Simulation summary

trigonal Zr<sub>2</sub>Sn<sub>2</sub>PtS<sub>10</sub> (P-3m1, no. 164), P = 1 GPa
functional: r²SCAN+D3(BJ)
lowest zone-center optical phonon frequency (negative if imaginary): 18.33 cm-1

rhombohedral CsRb<sub>2</sub>LaI<sub>6</sub> (R3, no. 146)
functional: mBEEF
average volume per atom: 57.5 Å3/atom

Mg4AuTl (I422)
functional: PET-OMat-S (machine-learned potential)
incompressibility: 45 GPa

rhombohedral ordered InSbS<sub>1.5</sub>Se<sub>1.5</sub> (R3m, no. 160)
functional: r²SCAN+D3(BJ)
ΔE<sub>f</sub>: -0.50 eV atom⁻¹

CaAgAs (I4/mmm)
functional: optB86b-vdW
density of states within about 0.2 eV of the Fermi energy: 0.460 states/eV per atom

Cd4S3Te (Cm), -1.5% uniaxial strain along [100], other dimensions held
functional: DFT (PBEsol)
remark: without LO-TO splitting
top zone-centre optical mode: 285 cm-1

orthorhombic TaNb<sub>5</sub> (Cmmm, no. 65)
functional: DFT (PBEsol)
Θ<sub>D</sub> (elastic): 252.2 K

trigonal Cu<sub>2</sub>Al<sub>3</sub> (P-3m1, no. 164), +1% axial strain in the [11-20] direction
functional: EAM (force field)
remark: without LO-TO splitting
top zone-centre optical mode: 401 cm-1

rhombohedral tin nitride (R-3m, no. 166)
functional: r2SCAN meta-GGA
lowest zone-center optical phonon frequency (negative if imaginary): -81.14 cm-1

tetragonal ordered MgS<sub>0.25</sub>Se<sub>0.5</sub>Te<sub>0.25</sub> (P-4m2, no. 115), uniaxial [110] strain of +1.6%, laterally clamped
functional: HSE06 hybrid DFT
calculated energy gap: 2.81 eV

hexagonal LaSH (P-6m2, no. 187)
functional: DFT (PBEsol)
effective mass of electrons: 0.37 m₀

trigonal ordered Ba<sub>0.5</sub>Sr<sub>0.5</sub>SO<sub>4</sub> (P-3m1, no. 164)
functional: r²SCAN+D3(BJ)-ATM
ΔE<sub>f</sub>: -2.42 eV atom⁻¹

hexagonal In<sub>2</sub>Sb (P6<sub>3</sub>/mmc, no. 194), cell parameters taken from In<sub>2</sub>Bi
functional: HSE06 hybrid DFT
remark: doubtful
density of states within about 0.2 eV of the Fermi energy: 0.361 states/eV per atom

monoclinic Ge<sub>3</sub>C (C2/m, no. 12)
functional: DFT-LDA
lowest zone-center optical phonon frequency (negative if imaginary): 64.54 cm-1

orthorhombic CaMgRh<sub>2</sub>C<sub>2</sub> (Fmmm, no. 69)
functional: r2SCAN meta-GGA
remark: without LO-TO splitting
top zone-centre optical mode: 853 cm-1

rhombohedral Ta<sub>2</sub>Ti<sub>3</sub>Mn (R-3m, no. 166)
functional: AM05
density of states within about 0.2 eV of the Fermi energy: 0.865 states/eV per atom

L21 TiRu<sub>2</sub>Al
functional: r2SCAN meta-GGA
lowest zone-center optical phonon frequency (negative if imaginary): 192.0 cm-1

monoclinic AuSbS<sub>2</sub> (Pm, no. 6)
functional: rev-vdW-DF2
effective mass of electrons: 0.28 m₀

cubic zinc oxide (F-43m, no. 216), uniaxial [110] strain of -2.4%, laterally clamped
functional: HSE06 hybrid DFT
remark: without LO-TO splitting
top zone-centre optical mode: 410 cm-1
experiment: unstrained ZnO (P63mc): highest zone-centre phonon 551.7 cm⁻¹ (single crystal, 10 K, inelastic neutron scattering)

rhombohedral ordered Sc<sub>0.6</sub>Ga<sub>0.2</sub>Al<sub>0.2</sub>N (R3m, no. 160), +3% axial strain in the [0001] direction
functional: PET-OMat-S (machine-learned potential)
energy relative to the unstrained structure: 9.267 meV atom⁻¹
σ (uniaxial, tension positive): 7.581 GPa

monoclinic ZrS<sub>2</sub>Br<sub>2</sub> (C2/m, no. 12), (001) in-plane biaxial strain of +1%
functional: rVV10
energy relative to the unstrained structure: 1.307 meV atom⁻¹
average in-plane stress (σ<sub>xx</sub> + σ<sub>yy</sub>)/2 (tensile > 0): 0.777 GPa

rhombohedral Sc<sub>2</sub>GeSb (R-3m, no. 166)
functional: r2SCAN meta-GGA
ΔE<sub>f</sub>: -0.88 eV atom⁻¹

RbMgInBr6 (P312)
functional: HSE06 hybrid DFT
remark: without LO-TO splitting
top zone-centre optical mode: 249 cm-1

BaPdSnSi2 (I4mm), +1.5% shear strain between [001] and [110]
functional: r2SCAN meta-GGA
average nearest-neighbor distance: 2.731 Å
min. Sn–1NN distance: 2.776 Å
longest Sn–neighbour distance in the first coordination sphere: 2.804 Å

orthorhombic NbNi<sub>5</sub> (Cmmm, no. 65)
functional: DFT (PBEsol)
ΔE<sub>f</sub>: -0.21 eV atom⁻¹

tetragonal Ti<sub>8</sub>Mo<sub>2</sub>NiPt (I4/mmm, no. 139)
functional: r²SCAN+rVV10
average volume per atom: 15.5 Å3/atom

tetragonal zirconia (P4<sub>2</sub>/nmc, no. 137), +4.5% [100]/[001] shear strain
functional: PBEsol0
calculated minimum direct band gap: 6.512 eV
experiment: ZrO2 (tetragonal, P42/nmc): smallest direct gap 5.87 eV (film, nanostructure, 5 nm layers in Al2O3 nanolaminate, Al2O3 absorption subtracted, optical transmission and reflection)

tetragonal PoAlGaS<sub>4</sub> (I-4, no. 82)
functional: TM
harmonic mean of the directional hole effective masses: 0.741 m₀

thortveitite-type scandium pyrogermanate
functional: HSE06+BSE
E<sub>B</sub> of the lowest-lying direct exciton: 0.922 eV
lowest bright exciton energy: 5.498 eV
589 nm refractive index with excitonic contributions included: 1.955
experiment: refractive index 1.847

cubic ordered Hf<sub>0.75</sub>Ti<sub>0.25</sub>RhSb (P-43m, no. 215)
functional: DFT (PBEsol)
harmonic mean of the directional hole effective masses: 0.459 m₀
modulus of rigidity (Hill average): 67.17 GPa
modulus of elasticity (Hill average): 176.2 GPa
c<sub>11</sub>: 238.6 GPa
c<sub>12</sub>: 115.0 GPa

tetragonal BaRuNiGe<sub>2</sub> (I-4m2, no. 119)
functional: SevenNet-0 (machine-learned potential)
remark: doubtful: it relaxed to a cell whose proportions differ from the given one's by over 8%
ΔE<sub>f</sub>: -0.54 eV atom⁻¹

CrW2 (C2/m)
functional: HSE06 hybrid DFT
density of states within about 0.2 eV of the Fermi energy: 0.367 states/eV per atom
modulus of rigidity (Hill average): 166.2 GPa
modulus of elasticity (Hill average): 423.1 GPa
ν<sub>VRH</sub>: 0.273
longitudinal sound speed in the polycrystalline material: 5.750 km s⁻¹
isotropic aggregate V<sub>S</sub>: 3.214 km s⁻¹